C4H2CdN2O2 (C2/c): calculated and measured properties

Volume
- calculated, r²SCAN+rVV10: 10.32 Å³/atom
- lab: 10.46 Å³/atom (100 K, diffraction)